{"formula": "CuCs3O", "sg": "P63/mmc", "case": "-1% axial strain in the [1-100] direction", "xc": "HSE", "theoretical E_g [eV]": 2.42}
{"formula": "B3P2As", "sg": "I-4m2", "case": "+1% uniaxial strain along [100], other dimensions held", "xc": "GW (G₀W₀@PBE)", "theoretical E_g [eV]": 1.74}
{"formula": "In3Al2BN6", "sg": "P31m", "xc": "GW (G₀W₀@PBE)", "theoretical E_g [eV]": 1.43}
{"formula": "Mg2Cu", "sg": "Fddd", "xc": "r²SCAN", "theoretical E_g [eV]": 0.00, "measured": "band gap = 0 eV (metallic, no gap)"}
{"formula": "SnCdRh2", "sg": "Fm-3m", "xc": "vdW-DF2", "theoretical E_g [eV]": 0.00}
{"formula": "tungsten dinitride", "sg": "P-6m2", "case": "+2% uniaxial deformation along [1-100], cell otherwise fixed", "xc": "HSE", "theoretical E_g [eV]": 1.59}
{"formula": "TiZnCO", "sg": "R3m", "case": "under biaxial strain of +1.5% in the (10-10) plane", "xc": "GGA-PBEsol", "theoretical E_g [eV]": 0.00}
{"formula": "HfSi2O6", "sg": "C222", "case": "under 3 GPa", "xc": "GGA-PBEsol", "theoretical E_g [eV]": 5.00}
{"formula": "silica", "sg": "Pna21", "xc": "HSE06@PBE", "theoretical E_g [eV]": 7.51, "measured": "SiO2 (quartz, P3121): band gap = 9.0 eV (approximate)"}
{"formula": "Al5C3N", "sg": "P63mc", "xc": "GGA-PBE", "theoretical E_g [eV]": 0.87, "measured": "Al5C3N (alloy, P63/mmc): band gap = 2.2 eV"}
{"formula": "ZrTiO4", "sg": "I-4m2", "case": "+1.5% uniaxial strain along [001]", "xc": "GGA-PBE", "theoretical E_g [eV]": 2.25, "measured": "unstrained ZrTiO4 (alloy, Pbcn): band gap = 3.65 eV (diffuse reflectance at room temperature)"}
{"formula": "germanium carbide", "case": "sheet, +1.6% uniaxial strain along the shortest lattice vector", "xc": "HSEsol", "theoretical E_g [eV]": 2.80}
{"formula": "HfSSe", "sg": "P2/m", "xc": "HSE06@PBE", "theoretical E_g [eV]": 1.17}
{"formula": "TiHfCl8", "sg": "P2", "case": "-1.5% axial strain in the [001] direction", "xc": "PBE+D3(BJ)", "theoretical E_g [eV]": 2.39}
{"formula": "Zn5CdSe6", "sg": "P3m1", "case": "same cell size and shape as CdZn5S6", "xc": "LDA", "theoretical E_g [eV]": 1.32, "measured": "unstrained Zn5CdSe6 (alloy, F-43m): band gap = 2.43 eV (295 K, free-exciton photoluminescence)"}
{"formula": "AuCu2Cl3", "sg": "P-3m1", "xc": "r²SCAN", "theoretical E_g [eV]": 0.00}